{"compound": "LaLuIr₄B₄N₂", "space_group": "Cmmm, #65", "method": "DFT (LDA)", "remark": "doubtful: it includes the strain energy of another functional's geometry", "E_form [eV atom⁻¹]": -0.98}
{"compound": "InAlPAs", "space_group": "P3m1", "system": "-4.5% uniaxial strain along [1-100], other dimensions held", "method": "N12", "calculated VBM–CBM gap [eV]": 1.22}
{"compound": "SrCaAuSb", "space_group": "F-43m, #216", "method": "DFT-r2SCAN", "remark": "without LO-TO splitting", "top zone-centre optical mode [cm^-1]": 148}
{"compound": "Au₂In₂CuSb", "space_group": "R3m, #160", "method": "AM05", "mean density of states in a window of roughly ±0.2 eV centred on E_F [states/eV per atom]": 0.369}
{"compound": "CaBeSi2As4", "space_group": "I-4", "method": "B1WC", "calculated minimum direct energy gap [eV]": 1.635}
{"compound": "LiTaIrAl", "space_group": "F-43m, #216", "method": "DFT-PBEsol", "elastic constant C44 [GPa]": 145.6, "polycrystalline Poisson's ratio ν (Hill average)": 0.266, "longitudinal acoustic velocity (polycrystalline average) [km/s]": 5.301, "aggregate shear-wave velocity V_S [km/s]": 2.995, "θ_D from the mean sound velocity [K]": 409.2}
{"compound": "MgGa₂SiN₄", "space_group": "Pmm2, #25", "method": "DFT-PBEsol", "lowest q = 0 optical phonon frequency ν_opt (minus sign if imaginary) [cm^-1]": 143.7, "average κ_L at 300 K [W m-1 K-1]": 57.88, "orientation-averaged phonon thermal conductivity at 300 K for isotopically pure material [W m-1 K-1]": 61.41}
{"compound": "HfNbSi₄C₆", "space_group": "Cm, #8", "method": "LAK", "mean density of states in a window of roughly ±0.4 eV centred on E_F [states/eV per atom]": 0.298}
{"compound": "Hf₂NbV₅S₁₂", "space_group": "P1, #1", "system": "+1.2% (001) biaxial strain", "method": "DD-r2SCANH+SOC", "calculated VBM–CBM gap [eV]": 1.15}
{"compound": "2H-Ag", "method": "PET-OMat-S (machine-learned potential)", "remark": "without LO-TO splitting", "top zone-centre optical mode [cm^-1]": 158}
{"compound": "Ga2SbB2P5", "space_group": "Cm", "method": "DFT-HSE06", "electron band mass [m0]": 0.37}
{"compound": "orthorhombic Cd₂SnO₄", "system": "+0.75% [001] uniaxial strain", "method": "DFT-r2SCAN", "volume [Å³/atom]": 12.7, "experiment": "unstrained Cd2SnO4 (Pbam): volume 12.51 Å³/atom (diffraction)"}
{"compound": "V₂MnRu₂Ir", "space_group": "I4/mmm, #139", "method": "DFT-PBEsol", "remark": "not the ground state", "volume [Å³/atom]": 13.3}
{"compound": "Li5Se", "space_group": "P-62m", "system": "on the lattice of Ag5Se", "method": "DFT-PBEsol", "mean density of states in a window of roughly ±0.2 eV centred on E_F [states/eV per atom]": 0.327, "unscreened plasma energy averaged over polarisation directions [eV]": 3.019, "bare in-plane plasma frequency ω_p,ab [eV]": 2.779, "ω_p ∥ c [eV]": 3.450, "⟨ρλ⟩ (orientational average) [10⁻¹⁶ Ω m²]": 25.20, "basal-plane ρλ [10⁻¹⁶ Ω m²]": 29.25}
{"compound": "YGaCO", "space_group": "P6₃mc, #186", "method": "DFT-r2SCAN", "ρ_calc [g/cm^3]": 5.670, "mean nearest-neighbor separation [Å]": 2.056, "a-axis length [Å]": 3.472, "c [Å]": 10.47, "average Ga-site bond length (first coordination sphere) [Å]": 1.920}
{"compound": "Ta₂TiMoSi₄", "space_group": "Pmm2, #25", "method": "r2SCAN+SOC", "mean density of states in a window of roughly ±0.2 eV centred on E_F [states/eV per atom]": 0.421}
{"compound": "wurtzite BP", "space_group": "P63mc", "system": "+1.6% uniaxial strain along [11-20]", "method": "vdW-DF3-opt2", "E(ε) − E(0) [meV atom⁻¹]": 3.554, "uniaxial stress (tension positive) [GPa]": 6.053}
{"compound": "PdAuCu₂", "space_group": "R3m, #160", "method": "N12", "volume [Å³/atom]": 14.1}
{"compound": "PbO₂", "space_group": "C2/m, #12", "system": "external pressure of 3 GPa", "method": "r2SCAN+SOC", "volume [Å³/atom]": 13.8, "experiment": "PbO2 (P42/mnm) at ambient pressure: volume 13.88 Å³/atom (diffraction)"}
{"compound": "NbAu₄", "space_group": "I4/m, #87", "method": "vdW-DF-cx", "volume [Å³/atom]": 17.3}
{"compound": "CaPd2SiAs", "space_group": "I4mm", "method": "DFT-r2SCAN", "a-axis length [Å]": 4.191, "c [Å]": 10.22, "ρ_calc [g/cm^3]": 6.586, "mean nearest-neighbor separation [Å]": 2.541}
{"compound": "Hf₂SnPtSe₈", "space_group": "P2/m, #10", "system": "-1.2% [100] uniaxial strain", "method": "r2SCAN+D3(BJ)", "a-axis length [Å]": 6.388, "b-axis length [Å]": 3.762, "c [Å]": 12.34, "ρ_calc [g/cm^3]": 7.295, "mean nearest-neighbor separation [Å]": 2.622, "minimum first-shell distance around Se [Å]": 2.543}
{"compound": "Nb₂PtPd₃", "space_group": "Pmm2, #25", "method": "BLYP", "mean density of states in a window of roughly ±0.2 eV centred on E_F [states/eV per atom]": 0.675}
{"compound": "CsPdH₃", "space_group": "P6₃/mmc, #194", "method": "DFT-r2SCAN", "remark": "without LO-TO splitting", "top zone-centre optical mode [cm^-1]": 1442}